Simulation summary

1. CaBi₂HfO₆ (No. 146), at 6 GPa: DFT (PBEsol) total (electronic + ionic) dielectric constant 32.7
2. NiPdAu₂Sn₈ (No. 139): DFT (PBEsol) K_0 84 GPa
3. Ag₂HgSnTeSe₃ (No. 8): AM05 calculated electronic band gap 0.00 eV
4. MoReSi (P-62m): r2SCAN meta-GGA volume per atom 14.1 Å^3/atom
5. Y3Sc2InN6 (C2/m), +3.6% uniaxial strain along [010]: HSE06 hybrid DFT calculated electronic band gap 1.63 eV
6. KNaCdTe2 (I-4m2): r2SCAN meta-GGA volume per atom 34.1 Å^3/atom
7. ZrNiCuAl (No. 216), ε_biax = -0.75% in the (001) plane: r2SCAN meta-GGA density ρ 6.941 g cm⁻³, average nearest-neighbor distance ⟨d_NN⟩ 2.654 Å, minimum distance from Cu to its nearest neighbors 2.654 Å, maximum first-shell Cu–neighbour separation r_max 2.654 Å, relative change in the (001) interplanar spacing 0.960 %
8. Cd₄BeSe₂Te₃ (No. 44): r2SCAN meta-GGA (remark: without LO-TO splitting) highest Γ-point phonon frequency 431 cm-1
9. Sc2Pd2ZnAu (Amm2): DFT (PBEsol) volume per atom 16.7 Å^3/atom
10. delafossite copper indium oxide, +0.75% [112̄0] uniaxial strain: r2SCAN meta-GGA volume per atom 13.7 Å^3/atom [observed: unstrained CuInO2 (R-3m): volume 13.60 Å³/atom (diffraction)]
11. Al3GaS4Te2 (Cm): r2SCAN meta-GGA hole conductivity effective mass (directional harmonic mean) 1.728 m_e, largest normal-mode wavenumber at the simulation cell's Brillouin-zone center 464.8 cm-1, mixing energy relative to Ga₂S₂Te and Al₂S₂Te in the I41md structure 0.400 meV/atom
12. CsHSe₃ (No. 4): HSE06 hybrid DFT volume per atom 33.8 Å^3/atom
13. TiPtS₃Se (No. 156): r2SCAN meta-GGA average DOS within approximately ±0.2 eV of the Fermi level 0.603 states/eV per atom, spin polarization around the Fermi energy 44.80 %, maximum local spin moment 0.264 μ_B
14. Ca2Bi3 (Immm): r2SCAN meta-GGA (remark: without LO-TO splitting) highest Γ-point phonon frequency 172 cm-1
15. cubic calcium tin oxide: HSE06 hybrid DFT (remark: without LO-TO splitting) highest Γ-point phonon frequency 755 cm-1
16. LiYTe₂ (No. 160): HSE06+D3(BJ) calculated electronic band gap 2.20 eV